Calculated properties

PBE+D3(BJ) predicts that beta-rhenium tetrachloride has a distance from Cl to its farthest first-shell neighbor of 2.464 angstrom.

non-SCC DFTB (tight binding) predicts that beta-quartz silicon dioxide ((0001)-plane biaxial strain: -2.4%) has a volume per atom of 12.8 Å^3/atom. Measurements on unstrained SiO2 (P6222) find a volume of 13.23 Å³/atom (diffraction).

PBE+D3(BJ) gives WSSe in P3m1 a unit-cell parameter a of 3.213 angstrom, a lattice constant c of 24.90 angstrom, a D_calc of 8.798 g/cm3, a mean nearest-neighbor separation of 2.461 angstrom, a shortest S nearest-neighbour distance of 2.412 angstrom and a distance from S to its farthest first-shell neighbor of 2.421 angstrom.

PBE gives Ruddlesden-Popper Sr2HfO4 in I4/mmm (+1.6% biaxial strain in the (100) plane) a strain energy per atom of 6.404 meV/atom and a mean in-plane stress σ∥ (positive = tensile) of 4.218 GPa.